hexagonal AlB2 in P6/mmm, hexagonal | SevenNet-0 (machine-learned potential) | formation energy: -0.07 eV atom⁻¹ [experiment: formation enthalpy = -67 kJ/mol (hexagonal)]
tetragonal RuTaN in P4/nmm, tetragonal | vdW-DF (remark: doubtful: it includes the strain energy of another functional's geometry) | formation energy: -0.70 eV atom⁻¹
cubic NiHfGe in F-43m, cubic | DFT (PBE) | formation energy: -0.74 eV atom⁻¹
tetragonal Cu2Ru in I4/mmm, tetragonal | r2SCAN meta-GGA | formation energy: 0.23 eV atom⁻¹
CsCl-type CaTl in Pm-3m | optB88-vdW | formation energy: -0.50 eV atom⁻¹ [experiment: formation enthalpy = -163.2 kJ/mol]
orthorhombic MoW2TaC4 in Pmm2, orthorhombic | DFT (PBEsol) | formation energy: -0.25 eV atom⁻¹
GaInN2 in I-42d | DFT-LDA | formation energy: -0.49 eV atom⁻¹
B2 AlRh in Pm-3m, cubic | rev-vdW-DF2 | formation energy: -1.07 eV atom⁻¹ [experiment: formation enthalpy = -212.7 kJ/mol (powder, direct synthesis calorimetry)]
FeSi-type GaPt | PET-OMAD-S (machine-learned potential) | formation energy: -0.65 eV atom⁻¹ [experiment: formation enthalpy = -114.6 kJ/mol (298 K, direct synthesis calorimetry)]
Pb2ZnSe2Te in I4/mmm | r2SCAN meta-GGA | formation energy: -0.49 eV atom⁻¹
CdHgSe2 in P3m1 | DFT (PBE) | formation energy: -0.43 eV atom⁻¹
cubic Mo6SiGe in Pm-3, cubic | DFT-LDA | formation energy: -0.29 eV atom⁻¹
hexagonal TiHfN2 in P-6m2, hexagonal | DFT (PBE) (remark: doubtful: it includes the strain energy of another functional's geometry) | formation energy: -1.73 eV atom⁻¹
Hf4SiGe3S4 in I-42m | PET-OMAD-S (machine-learned potential) | formation energy: -1.20 eV atom⁻¹
cubic AlCu2Pt in Fm-3m, cubic | DFT (PBEsol) | formation energy: -0.35 eV atom⁻¹
trigonal NbHfCN in P3m1, trigonal | DFT (PBE) | formation energy: -1.07 eV atom⁻¹